DFT results

According to a hybrid's calculation of manganese's light (HSE06 ΔSCF on r2SCAN+U's structure, scaled to measurement), tetragonal MgLiBN2 (space group I-4m2) has a luminescence energy of divalent manganese of 2.02 eV.

At the r2SCAN+rVV10 level, Ag2HgGeTe4 (space group I-4) shows a theoretical bandgap of 0.1 eV.